At the OFR2 level, Nb3Ru (Pm-3n) shows a computed band gap of 0.00 eV.

According to r2SCAN, Hf4ZrN4 (I4/m) has a computed band gap of 0.00 eV.

As measured, BiSb3Te6 (alloy, R-3m) has a band gap of 0.17 eV (FTIR absorption edge). According to rVV10, BiSb₃Te₆ (Pm) (remark: doubtful: the gap is so narrow that the bands may be crossed or inverted) has a computed band gap of 0.03 eV.

At the AM05 level, M'-LuTaO₄ ((100) plane strained biaxially by +1.2%) shows a computed band gap of 4.11 eV.

According to HSE06+D3(BJ), WMoS₃Se (P3m1) (P = 1 GPa) has a computed band gap of 1.07 eV.

According to r2SCAN, LaZnGe (P-6m2) has a computed band gap of 0.00 eV.

At the DD-r2SCANH level, AgTaO3 (R-3c) shows a computed band gap of 3.28 eV.

At the HISS+SOC level, Mg₂HgZn₂Se₅ (I4̄m2) (P = 1.5 GPa) shows a computed band gap of 2.24 eV.

According to PBEsol, LuPd (Cmcm) (constrained to the YPd lattice) has a computed band gap of 0.00 eV.

At the HSE06 level, beta-ZrMo₂O₈ (-0.8% [010] uniaxial strain) shows a computed band gap of 4.36 eV.

According to PBEsol, Mg₂Cd₃S₄Se (R3m) ((101̄0) plane strained biaxially by +1.5%) has a computed band gap of 0.97 eV.

According to HSE06, Sr2ZrPbO6 (R3) has a computed band gap of 3.89 eV.

At the MVS level, LaAgW2O8 (I-4) shows a computed band gap of 3.79 eV.

At the rev-vdW-DF2 level, ordered HgSe₀.₇₅Te₀.₂₅ (Cm) shows a computed band gap of 0.00 eV.

At the HSE12 level, Cd₄SnGeO₈ (C2/m) shows a computed band gap of 2.33 eV.

According to HSE06, SrZn₂GaSi (I4mm) has a computed band gap of 0.00 eV.